Simulation summary

When G-phase Co16Sc6Si7 is calculated with DFT-r2SCAN, the volume is 12.6 Å³/atom. We ran RPBE on PdMgSm [P-62m] (remark: −1.58 eV on another face) and found that its adsorption energy of O less that of CO by RPBE is -1.136 eV. When tetragonal AgTmTe2 is calculated with DFT-HSE06 (remark: without spin-orbit coupling), the complexity factor of the holes in HSE06 is 1.0, the hole mass in HSE06, in the lightest direction is 0.33 mₑ, the hole mass in HSE06, in the heaviest direction is 0.43 mₑ, the least vertical distance from the holes' band to the next, near its edge, in HSE06 is 0.17 eV, the assured complexity factor of the holes in HSE06 is 1.0 and the assured density-of-states mass of the holes in HSE06 is 0.38 mₑ. We ran HSE06 with spin-orbit coupling where it matters, averaged at 300 K, over all directions on SnHgCu2Te3S [Cm] and found that its mean hole mass in HSE06 is 0.41 mₑ. We ran r2SCAN+rVV10 on the (010) surface of Mg2ZnS3 [Cc] and found that its semilocal electron affinity is 3.07 eV and its semilocal ionisation energy is 6.66 eV. We ran DFT-r2SCAN on YHf2N3 [P-3m1] and found that its volume is 12.4 Å³/atom. We ran DFT-r2SCAN on RbGeIO6 [P312] and found that its calculated least direct gap is 3.55 eV. We ran DFT-r2SCAN on the (102) surface of NdNi2Sn2 [P4/nmm] (no spin) and found that its work function is 4.07 eV. Measurements on SrCN2 (R-3m) find a volume of 17.12 Å³/atom (293 K, diffraction). When α-SrCN2 is calculated with DFT-r2SCAN, the volume is 16.7 Å³/atom. We ran DFT-PBEsol on Mo3C2 [R-3c] and found that its volume is 11.5 Å³/atom. When Pb4TlSe5 [I4/mmm] is calculated with r2SCAN+rVV10, the density is 8.30 g/cm³, the energy above competing phases is 14 meV/atom, the cohesive energy is 3.42 eV/atom and the states at Fermi level is 0.17 per eV per atom. When CrTiBr6 [P-31c] is calculated with r2SCAN+rVV10, the shear modulus is 11 GPa and the Young's modulus is 26 GPa. When ordered In0.75Ga0.25P (100) [P-43m] is calculated with r2SCAN+rVV10, the surface energy is 1.15 J/m2. When TaTi3C2 [R-3m] is calculated with r2SCAN+rVV10, the net moment is 0.00 μB/atom. We ran DFT-r2SCAN on Al2GaTi (101) [I4/mmm] and found that its work function is 4.52 eV. When ScTi4N5 [Immm] is calculated with DFT-r2SCAN, the density is 5.19 g/cm³, the energy above competing phases is 13 meV/atom, the cohesive energy is 6.65 eV/atom and the states at Fermi level is 0.37 per eV per atom. When the (221) surface of antiperovskite La3InO [Pm-3m] is calculated with DFT-r2SCAN, the surface energy is 1.04 J/m2. When a Br_i center in ordered Mg0.25Hg0.75Te [P-43m] is calculated with r2SCAN+rVV10 (remark: may include the filling of a band, with the framework broken), the binding energy of one added Br atom is -0.72 eV. We ran the study of a defect (r2SCAN, against HSE06's band edges) on an O_i center in SiP2O7 [P63/m] and found that its defect's formation energy in mid-gap, under the growth that favours it is 3.31 eV and its interstitial's formation energy in mid-gap, from its element is 2.21 eV. Experiment gives Al5C3N (P63mc) a density of 3.039 g/cm³ (X-ray density, X-ray diffraction). We ran r2SCANh on Al5C3N [P63mc] and found that its calculated least direct gap is 2.51 eV, its density is 3.04 g/cm³ and its energy above competing phases is 57 meV/atom. When TaTeS [P2/m] is calculated with vdW-DF3-opt2, the energy of formation is -0.71 eV/atom. We ran DFT-r2SCAN on NiHfSb [Pnma] and found that its energy of formation is -0.54 eV/atom. When AlZn2AgO4 [I-42m] is calculated with r2SCANh, the calculated least direct gap is 2.11 eV, the calculated band gap with spin-orbit coupling is 1.60 eV, the density is 5.68 g/cm³ and the energy above competing phases is 88 meV/atom. When In3Ag5Sr2 [Ibam] is calculated with DFT-r2SCAN, the shear modulus is 10 GPa and the Young's modulus is 28 GPa.